Computed values

| formula | symmetry | system | functional | remark | result | measured |
|---|---|---|---|---|---|---|
| rhombohedral TaBiBa₂O₆ | - | biaxially strained by +1.6% in the (10-10) plane | PET-OMAD-S+D3(BJ) (machine-learned potential) | doubtful: the cells may differ in a second way, such as a distortion that only some of them made, so their differences needn't come from the stated change | volume 15.4 Å³/atom | - |
| Na2NiC2O6 | R-3 | - | PBE+U | - | energy of formation -1.89 eV/atom | - |
| rhombohedral ZnHgSSe | R3m | biaxially strained by +2% in the (0001) plane | DFT (LDA) | - | calculated band gap 0.00 eV | - |
| 3C-SiC | - | - | PET-MAD-S 1.6 (machine-learned potential) | - | volume 10.3 Å³/atom | volume 10.35 Å³/atom (diffraction) |